Simulation summary

[DFT-r2SCAN] K2BaTa2O7 (I4/mmm, No. 139) (remark: without LO-TO splitting): highest zone-center phonon = 819 cm-1
[SOGGA11] HfS (P63/mmc, No. 194): density of states within about 0.4 eV of the Fermi level = 0.342 states/eV per atom, highest zone-centre vibration of the computed cell = 326.8 cm⁻¹
[SevenNet-0 (machine-learned potential)] LaCoAgSi2 (F222, No. 22): highest zone-centre vibration of the computed cell = 355.9 cm⁻¹, energy of mixing from LaAg2Si2 and LaCo2Si2 in the I4/mmm structure = 158.3 meV/atom
[PET-OMat-S (machine-learned potential)] SrAg2S2 (I41/amd, No. 141): lowest optical phonon at the zone centre (negative if imaginary) = 23.92 cm⁻¹
[DFT-HSE06] Cs2NiF5 (P4/mmm, No. 123), -2.4% uniaxial strain along [001]: calculated band gap = 3.6 eV
[r2SCAN+D3(BJ)] zinc blende MgSe (F-43m, No. 216), +1.5% biaxial strain in the (001) plane: volume = 26 Å³/atom
[DFT-PBEsol] Heusler TiCo2Sn (Fm-3m): density of states within about 0.2 eV of the Fermi level = 0.393 states/eV per atom, mean Fermi velocity = 2.755 10⁵ m/s, spin polarisation near the Fermi level = 38.02 %, largest spin moment on one atom = 1.033 μB [experiment: ordered moment = 1.03 μB (for Co, Moment per Co)]
[DFT-HSE06] Nb5Ni (Cmmm, No. 65), -1% biaxial strain in the (001) plane: volume = 16 Å³/atom [experiment: unstrained Nb5Ni (Fd-3m): volume = 16.44 Å³/atom (diffraction)]
[DFT-r2SCAN] Ti3RuAg4 (P4/mmm), on the lattice of Ti3RuPd4 (remark: doubtful): spin polarisation near the Fermi level = 5.12 %
[r2SCAN+D3(BJ)] AgHSe (Aem2, No. 39), +1% biaxial strain in the (100) plane: volume = 20 Å³/atom
[DFT (LDA)] HfSnPt2Se8 (P2/m): calculated band gap = 0.0 eV
[DFT-r2SCAN] Cu2In4BiSbTe4 (C222, No. 21): calculated band gap = 0.0 eV